FeGe2Zr (Pbam) | r²SCAN | volume per atom 15.9 Å³ per atom
ScOs3B4 (Cmcm) | r²SCAN | volume per atom 10.7 Å³ per atom; vs measured: volume = 10.68 Å³/atom (diffraction)
dysprosium nickel borocarbide (I4/mmm) | r²SCAN | volume per atom 10.7 Å³ per atom
BiIrSc4 (P21/m) | r²SCAN | volume per atom 22.2 Å³ per atom
Fr2NpS3 (C2/c) | r²SCAN+rVV10 | volume per atom 37.3 Å³ per atom
Ga2Hf2V (P4/mbm) | r²SCAN | volume per atom 17.8 Å³ per atom
FeIn2O6Sc (R3) | r²SCAN+U | volume per atom 11.8 Å³ per atom
CuF6HgK2 (I4/m) | r²SCAN+U | volume per atom 15.3 Å³ per atom
AsCo6MgP3 (Amm2) | r²SCAN | volume per atom 11.5 Å³ per atom
ordered Cs0.5Li0.5GdO2 (Cmcm) | r²SCAN | volume per atom 15.8 Å³ per atom
Cu3Rh (Pm-3m) | r²SCAN | volume per atom 12.1 Å³ per atom
S3SnSr (R-3) | r²SCAN+rVV10 | volume per atom 25.7 Å³ per atom
CuGaCrO4 (P4122) | r²SCAN+U | volume per atom 10.2 Å³ per atom
Cs2BrClF8 (Immm) | r²SCAN | volume per atom 19.1 Å³ per atom
AlCr3Mn2Se8 (R-3m) | r²SCAN | volume per atom 21.7 Å³ per atom
Sc2Ir3Si4 (Cmce) | r²SCAN | volume per atom 15.2 Å³ per atom
P2Se4Zr5 (R-3m) | r²SCAN+rVV10 | volume per atom 20.8 Å³ per atom
CaP4Ru6 (P-6m2) | r²SCAN | volume per atom 13.9 Å³ per atom
Rh5SnZn2 (I4/mmm) | r²SCAN | volume per atom 14.2 Å³ per atom
CsLaSe3Sn (P21/m) | r²SCAN+rVV10 | volume per atom 36.9 Å³ per atom
SrMg3Pd (P21/m) | r²SCAN | volume per atom 24.9 Å³ per atom
I3TlYb (Cmcm) | r²SCAN+rVV10 | volume per atom 38.5 Å³ per atom
CsSe3TiTl (C2/m) | r²SCAN+rVV10 | volume per atom 34.1 Å³ per atom
La2MgGa2 (P4/mbm) | r²SCAN | volume per atom 27.1 Å³ per atom
CuPd3Sr3 (C2/m) | r²SCAN | volume per atom 24.7 Å³ per atom
Fe2GeTi (P4/mmm) | r²SCAN | volume per atom 13.5 Å³ per atom
AsSn5Te4 (I4/mmm) | r²SCAN+rVV10 | volume per atom 29.9 Å³ per atom
AsIrOY (P4/nmm) | r²SCAN | volume per atom 16.3 Å³ per atom
C12H12Br2N4O3 (P21) | r²SCAN+rVV10 | volume per atom 10.3 Å³ per atom
EuGe3Ni (I4mm) | r²SCAN | volume per atom 18.4 Å³ per atom
ordered Sr0.5Ca0.5RuO3 (Pmc21) | r²SCAN | volume per atom 11.8 Å³ per atom
NbFe4Al3 (P4/mmm) | r²SCAN | volume per atom 13.0 Å³ per atom